{"formula": "Ti", "sg": "P6/mmm, no. 191", "case": "under biaxial strain of -1.5% in the (0001) plane, other dimensions fixed", "xc": "MEAM (force field)", "remark": "without LO-TO splitting", "maximum zone-center phonon frequency (no LO-TO splitting) [cm-1]": 269}
{"formula": "diamond cubic Si", "sg": "Fd-3m", "case": "at 8 GPa", "xc": "PBE", "remark": "without LO-TO splitting", "maximum zone-center phonon frequency (no LO-TO splitting) [cm-1]": 542, "lab value": "Si (diamond cubic, Fd-3m) at ambient pressure: highest zone-centre phonon 520 cm⁻¹ (single crystal, micro-Raman)"}
{"formula": "2H delafossite AgInO₂", "xc": "PBEsol", "remark": "without LO-TO splitting", "maximum zone-center phonon frequency (no LO-TO splitting) [cm-1]": 640, "lab value": "AgInO2 (3-layer polytype, R-3m): highest zone-centre phonon 614 cm⁻¹ (powder, Raman)"}
{"formula": "TaW₂MoC₄", "sg": "Pmm2, no. 25", "xc": "SevenNet-0 (machine-learned potential)", "remark": "without LO-TO splitting", "maximum zone-center phonon frequency (no LO-TO splitting) [cm-1]": 690}
{"formula": "layered LiRhO₂", "case": "-0.8% uniaxial deformation along [112̄0]", "xc": "PET-OMat-S (machine-learned potential)", "remark": "without LO-TO splitting", "maximum zone-center phonon frequency (no LO-TO splitting) [cm-1]": 495}
{"formula": "B1 RbCl", "xc": "PBEsol", "remark": "without LO-TO splitting", "maximum zone-center phonon frequency (no LO-TO splitting) [cm-1]": 114, "lab value": "RbCl (Fm-3m): highest zone-centre phonon 118 cm⁻¹ (film, far-infrared transmission)"}
{"formula": "InGaAl₂N₄", "sg": "I4̄, no. 82", "xc": "PBEsol", "remark": "without LO-TO splitting", "maximum zone-center phonon frequency (no LO-TO splitting) [cm-1]": 708}
{"formula": "KTiS₂", "sg": "P3̄m1, no. 164", "xc": "PET-MAD-S 1.6 (machine-learned potential)", "remark": "without LO-TO splitting", "maximum zone-center phonon frequency (no LO-TO splitting) [cm-1]": 404}
{"formula": "Hg₃STe₂", "sg": "I4̄m2, no. 119", "xc": "PET-OMAD-S (machine-learned potential)", "remark": "without LO-TO splitting", "maximum zone-center phonon frequency (no LO-TO splitting) [cm-1]": 205}
{"formula": "MoPdSi2", "sg": "P4/mmm", "xc": "PBEsol", "remark": "without LO-TO splitting", "maximum zone-center phonon frequency (no LO-TO splitting) [cm-1]": 341}
{"formula": "zinc-blende ZnS", "case": "+2.4% (001) biaxial strain", "xc": "SevenNet-0 (machine-learned potential)", "remark": "without LO-TO splitting", "maximum zone-center phonon frequency (no LO-TO splitting) [cm-1]": 227, "lab value": "unstrained ZnS (F-43m): highest zone-centre phonon 277 cm⁻¹ (Raman scattering at room temperature)"}
{"formula": "B2 ScPt", "sg": "Pm-3m", "xc": "PBEsol", "remark": "without LO-TO splitting", "maximum zone-center phonon frequency (no LO-TO splitting) [cm-1]": 168}
{"formula": "ScPt₂Sn", "sg": "Fm3̄m, no. 225", "xc": "PBEsol", "remark": "without LO-TO splitting", "maximum zone-center phonon frequency (no LO-TO splitting) [cm-1]": 211}
{"formula": "Be", "sg": "P63/mmc", "xc": "PBEsol", "remark": "without LO-TO splitting", "maximum zone-center phonon frequency (no LO-TO splitting) [cm-1]": 705}
{"formula": "cubic antiperovskite K₃BrO", "xc": "PBEsol", "remark": "without LO-TO splitting", "maximum zone-center phonon frequency (no LO-TO splitting) [cm-1]": 246}
{"formula": "KYO2", "sg": "R-3m", "xc": "PET-OMAD-S (machine-learned potential)", "remark": "without LO-TO splitting", "maximum zone-center phonon frequency (no LO-TO splitting) [cm-1]": 464}
{"formula": "NiAgCu₂", "sg": "I4/mmm, no. 139", "xc": "EAM (force field)", "remark": "without LO-TO splitting", "maximum zone-center phonon frequency (no LO-TO splitting) [cm-1]": 237}
{"formula": "Mo₃Ni", "sg": "Pm3̄m, no. 221", "xc": "PET-OMat-S (machine-learned potential)", "remark": "without LO-TO splitting", "maximum zone-center phonon frequency (no LO-TO splitting) [cm-1]": 246}
{"formula": "RhSe₂", "sg": "P4₂/mnm, no. 136", "xc": "PET-OMAD-S (machine-learned potential)", "remark": "without LO-TO splitting", "maximum zone-center phonon frequency (no LO-TO splitting) [cm-1]": 261}
{"formula": "HfVCSi", "sg": "P4/mmm, no. 123", "xc": "PBEsol", "remark": "without LO-TO splitting", "maximum zone-center phonon frequency (no LO-TO splitting) [cm-1]": 542}
{"formula": "Sc₂InN₃", "sg": "I4/mmm, no. 139", "case": "+0.75% (001) biaxial strain", "xc": "PBEsol", "remark": "without LO-TO splitting", "maximum zone-center phonon frequency (no LO-TO splitting) [cm-1]": 576}
{"formula": "BeSnS₂", "sg": "P4̄m2, no. 115", "xc": "PBEsol", "remark": "without LO-TO splitting", "maximum zone-center phonon frequency (no LO-TO splitting) [cm-1]": 512}
{"formula": "NaNbO2", "sg": "P63/mmc", "xc": "PBEsol", "remark": "without LO-TO splitting", "maximum zone-center phonon frequency (no LO-TO splitting) [cm-1]": 685}
{"formula": "SiC", "sg": "P6̄m2, no. 187", "case": "-0.5% (0001) biaxial strain", "xc": "GFN1-xTB (tight binding)", "remark": "doubtful: it relaxed to a cell whose proportions differ from the given one's by over 8%; without LO-TO splitting", "maximum zone-center phonon frequency (no LO-TO splitting) [cm-1]": 918, "lab value": "unstrained SiC (3-layer polytype, F-43m): highest zone-centre phonon 795 cm⁻¹ (Raman)"}